Computed values

We ran DFT (LDA) on trigonal NiPt2PdGe2 [P3m1, #156] (ε_[1-100] = +3%, uniaxial) and found that its density of states within about 0.2 eV of the Fermi level is 0.395 states/eV per atom. We ran v2-sregTM on orthorhombic Cr3B4 [Immm, #71] and found that its density of states within about 0.2 eV of the Fermi level is 0.637 states/eV per atom. Experiment gives Co (P63/mmc) an ordered moment of 1.71 μB (powder, for Co). When α-Co [P63/mmc, #194] is calculated with DFT (LDA), the density of states within about 0.2 eV of the Fermi level is 0.866 states/eV per atom, the mean Fermi velocity is 3.787 10⁵ m/s, the spin polarisation near the Fermi level is -65.42 % and the largest spin moment on one atom is 1.637 μB. We ran DFT (PBEsol) on rhombohedral BiSr3O6 [R-3, #148] (ε_[0001] = -0.5%, uniaxial) (remark: doubtful: the average over energy may be far from the value at the Fermi level itself, and can even change the other way) and found that its density of states within about 0.2 eV of the Fermi level is 1.152 states/eV per atom. When SrZn4Ge3 [P4/mmm] is calculated with MS-PBEl, the density of states within about 0.2 eV of the Fermi level is 0.218 states/eV per atom. We ran DFT (LDA) on tetragonal ScAsTe [P4/nmm, #129] and found that its density of states within about 0.2 eV of the Fermi level is 0.363 states/eV per atom, its shear modulus (Hill average) is 46.40 GPa, its Young's modulus (Hill average) is 117.6 GPa, its elastic constant C11 is 149.8 GPa, its elastic constant C12 is 74.39 GPa and its elastic constant C13 is 46.50 GPa. We ran optB88-vdW on tetragonal Cu3Au4 [I4/mmm, #139] and found that its density of states within about 0.2 eV of the Fermi level is 0.295 states/eV per atom. We ran r2SCAN+rVV10 on Zr5Al2C2N [R-3m] and found that its density of states within about 0.2 eV of the Fermi level is 0.322 states/eV per atom. We ran DFT (r2SCAN) on rhombohedral GaNiMg2O6 [R3, #146] (+1% (0001) biaxial strain) and found that its density of states within about 0.2 eV of the Fermi level is 0.481 states/eV per atom, its spin polarisation near the Fermi level is -96.16 %, its largest spin moment on one atom is 0.171 μB, its energy relative to the unstrained cell is 1.721 meV/atom and its mean in-plane stress, positive in tension is 3.313 GPa. When tetragonal Pb4Au3Ba2As [P-4m2, #115] is calculated with vdW-DF-cx (remark: doubtful), the density of states within about 0.2 eV of the Fermi level is 0.481 states/eV per atom. We ran DFT (r2SCAN) on Mn2B3 [Cmcm] (no spin) and found that its density of states within about 0.2 eV of the Fermi level is 1.007 states/eV per atom. We ran LDA (VWN) on cubic Ni7W [Fm-3m, #225] (ε_[111] = +1.6%, uniaxial) and found that its density of states within about 0.2 eV of the Fermi level is 1.154 states/eV per atom. We ran DFT (LDA) on trigonal CuPd2Pt3 [P-3m1, #164] (at p = 3 GPa) and found that its density of states within about 0.2 eV of the Fermi level is 1.535 states/eV per atom. When cubic FeMoTa2 [Fm-3m, #225] is calculated with DFT (LDA), the density of states within about 0.2 eV of the Fermi level is 0.511 states/eV per atom and the mean Fermi velocity is 3.051 10⁵ m/s. We ran DFT (PBEsol) on CrB-type YGe and found that its density of states within about 0.2 eV of the Fermi level is 0.488 states/eV per atom, its mean Fermi velocity is 4.775 10⁵ m/s, its shear modulus (Hill average) is 59.09 GPa, its Young's modulus (Hill average) is 144.6 GPa, its Poisson's ratio (Hill average) is 0.223 and its longitudinal speed of sound in a polycrystal is 5.219 km/s. We ran DFT (r2SCAN) on orthorhombic Lu3SiN [Cmcm, #63] and found that its density of states within about 0.2 eV of the Fermi level is 0.690 states/eV per atom.